Computed values

rutile hafnium oxide (space group P42/mnm) by PBE0 → calculated minimum direct band gap 6.42 eV, calculated band gap in the presence of spin-orbit coupling 6.42 eV, density 9.26 g cm⁻³, formation energy with respect to competing phases 34 meV per atom; vs experimental value: HfO2 (monoclinic, P21/c): smallest direct gap = 5.61 eV (powder, 300 K, diffuse reflectance); HfO2 (phase not stated): band gap = 5.8 eV (approximate), density = 10.2 g/cm³
orthorhombic CsAgSiTe3 (space group Cmme) by HSE06 → calculated minimum direct band gap 1.68 eV
monoclinic CuPdO3 (space group C2/m) by r2SCAN+U → calculated minimum direct band gap 0.63 eV
Zn3Ga2Te4 (space group Pmm2) by HSE06 → calculated minimum direct band gap 0.60 eV, calculated band gap in the presence of spin-orbit coupling 0.59 eV
trigonal Ca2TeBr2 (space group P-3m1) by HSE06+D3 → calculated minimum direct band gap 4.14 eV, density 3.95 g cm⁻³, formation energy with respect to competing phases 14 meV per atom
hexagonal Rb3MgTiBr9 (space group P63) by r2SCAN → calculated minimum direct band gap 1.94 eV
monoclinic Bi3SbTe6 (space group P21/m) by HSE06 → calculated minimum direct band gap 1.00 eV
trigonal LaSi3O2 (space group P-3m1) by HSE06 → calculated minimum direct band gap 1.56 eV